Cd4Zn3S5Te2 (R3m), -0.5% (0001) biaxial strain / r²SCAN (remark: without LO-TO splitting) / highest zone-center phonon 326 cm-1
TiSiC2 (R3m), +2% biaxial strain in the (0001) plane, other dimensions held / PBEsol (remark: without LO-TO splitting) / highest zone-center phonon 779 cm-1
Sb4Al4NAs7 (R3m) / PET-OMat-S (machine-learned potential) (remark: without LO-TO splitting) / highest zone-center phonon 511 cm-1
CdGaSn2 (P4/mmm) / optPBE-vdW (remark: without LO-TO splitting) / highest zone-center phonon 111 cm-1
Mg2Ni4AsP3 (Amm2), +3.6% shear strain between [100] and [001] / r²SCAN (remark: without LO-TO splitting) / highest zone-center phonon 480 cm-1
Zn2Ga2O5 (R3m), +3% biaxial strain in the (10-10) plane / MACE-MPA-0 (machine-learned potential) (remark: without LO-TO splitting) / highest zone-center phonon 628 cm-1
Ba4MgAl (P4/mmm) / r²SCAN (remark: without LO-TO splitting) / highest zone-center phonon 164 cm-1
YAu3Ge (P4mm) / HSE06 (remark: without LO-TO splitting) / highest zone-center phonon 260 cm-1
Cd3Zn4Se7 (R3m), +1% (0001) biaxial strain / HSE06 (remark: without LO-TO splitting) / highest zone-center phonon 238 cm-1
W2GaC (R3m), +2.4% (0001) biaxial strain / r²SCAN (remark: without LO-TO splitting) / highest zone-center phonon 629 cm-1
spinel zinc gallium oxide, under uniaxial strain of +1.5% in the [110] direction / SevenNet-0+D3(BJ) (machine-learned potential) (remark: without LO-TO splitting) / highest zone-center phonon 668 cm-1 [experiment: unstrained ZnGa2O4 (Fd-3m): highest zone-centre phonon 714 cm⁻¹ (Raman)]
Ca2IrH5 (I4mm) / MACE-MPA-0 (machine-learned potential) (remark: without LO-TO splitting) / highest zone-center phonon 1881 cm-1
rock-salt CaO (Fm-3m), -2% biaxial strain in the (110) plane / PBEsol (remark: without LO-TO splitting) / highest zone-center phonon 327 cm-1 [experiment: unstrained CaO (Fm-3m): highest zone-centre phonon 295 cm⁻¹ (infrared dielectric response)]
InBiO4 (P2/c) / PBEsol (remark: without LO-TO splitting) / highest zone-center phonon 638 cm-1
Ca6MgCd3Ga2 (I4mm) / SevenNet-0 (machine-learned potential) (remark: without LO-TO splitting) / highest zone-center phonon 166 cm-1
Hf2VNbN4 (P3m1) / MACE-MPA-0 (machine-learned potential) (remark: without LO-TO splitting) / highest zone-center phonon 594 cm-1
SnPtS2Se2 (P3m1) / r²SCAN+D3(BJ) (remark: without LO-TO splitting) / highest zone-center phonon 335 cm-1
B2AsSb (R3m), under uniaxial strain of +3% in the [1-100] direction / PBEsol (remark: without LO-TO splitting) / highest zone-center phonon 666 cm-1
Ba2AlAsO6 (Fm-3m) / PBEsol (remark: without LO-TO splitting) / highest zone-center phonon 666 cm-1
Ba4Zn2As3P (Cm) / PBEsol (remark: without LO-TO splitting) / highest zone-center phonon 252 cm-1
chromous sulfide (P63/mmc), lattice parameters set to CrSe values / r²SCAN (remark: without LO-TO splitting) / highest zone-center phonon 232 cm-1
InAl4As2Sb3 (Cm), under uniaxial strain of +2% in the [010] direction / HSE06 (remark: without LO-TO splitting) / highest zone-center phonon 343 cm-1
isokite (CaMgPO4F), +2.25% [100]/[010] shear strain / PBEsol (remark: without LO-TO splitting) / highest zone-center phonon 1043 cm-1
Mg2CdZnTe4 (P-42m) / PBEsol+U (remark: without LO-TO splitting) / highest zone-center phonon 262 cm-1
SiGe (Amm2), +4.5% [100]/[001] shear strain / r²SCAN (remark: without LO-TO splitting) / highest zone-center phonon 487 cm-1 [experiment: Si0.5Ge0.5 (diamond-type random alloy, Fd-3m): highest zone-centre phonon 490 cm⁻¹ (film, 300 K, Raman scattering)]
caesium hexachloroniobate(V) (R-3), under 6 GPa / HSE06 (remark: without LO-TO splitting) / highest zone-center phonon 397 cm-1
NiCu2Al (P4/mmm) / PBEsol (remark: without LO-TO splitting) / highest zone-center phonon 321 cm-1
KSmSe2 (R-3m), under 1 GPa / PBEsol (remark: without LO-TO splitting) / highest zone-center phonon 164 cm-1
HfZrZnIn (I4/mmm), under 5 GPa / r²SCAN (remark: without LO-TO splitting) / highest zone-center phonon 220 cm-1
Pb5C4Ge (Cm) / PBEsol (remark: without LO-TO splitting) / highest zone-center phonon 514 cm-1
B2 PtAl / optB88-vdW (remark: without LO-TO splitting) / highest zone-center phonon 200 cm-1
Cu3SbS4 (P-43m), lattice parameters set to Cu3AsS4 values / HSE06 (remark: without LO-TO splitting) / highest zone-center phonon 361 cm-1 [experiment: Cu3SbS4 (I-42m): highest zone-centre phonon 344 cm⁻¹ (film, Raman)]